compound; space group; case; functional; remark; result; experimental value
MgBe2As2; P-3m1; -; r2SCAN meta-GGA; -; E_form -0.44 eV/atom; -
(114) CdHg₄Mg₈S₁₆Zn₃ surface; I4̄m2, tetragonal; -; r2SCAN meta-GGA; -; surface energy γ 0.52 J m-2; -
NaTi2O4; Pnma; -; r2SCAN meta-GGA; the magnetic order is undecided; net magnetization 0.14 Bohr magnetons per atom; -
SnNbO4; Cm; interstitial Ag; the study of a defect (r2SCAN, against HSE06's band edges); -; "ΔEf of the defect at midgap under optimal growth conditions for its formation 1.44 eV; interstitial E_f at EF = Eg/2 (elemental chemical potential) 1.44 eV"; -
Ba2Bi2O5; P21/c; (100) surface; HSE06, as a correction to r2SCAN+rVV10; -; "HSE06 ionization potential 5.32 eV; depth of the HSE06 conduction band minimum below the vacuum level 2.43 eV"; -
Hf6CN2; P-31m; dilute Ge solute; DFT (PBEsol); -; "Ge solution energy E_sol 0.70 eV; dissolution energy of germanium at saturation 2.68 eV; ΔV_rel(Ge) 12.4 Å^3"; -
spinel Fe₂GeO₄; -; -; r2SCAN+U, at 300 K with vibrations; -; r2SCAN+U volume at 300 K including vibrational effects 10.83 A^3/atom; volume = 10.63 Å³/atom (diffraction)
MgNb₂O₆; C2/m, monoclinic; -; r2SCAN meta-GGA; -; "degree of elongation of the equilibrium particle shape 1.12; Wulff shape flatness 1.249; largest {hkl} Wulff area fraction 36 %; mean specific surface energy of the Wulff polyhedron 0.78 J m-2; formation energy at a particle size of 5 nm -2.839 eV/atom; particle sphericity from the Wulff construction 0.90"; -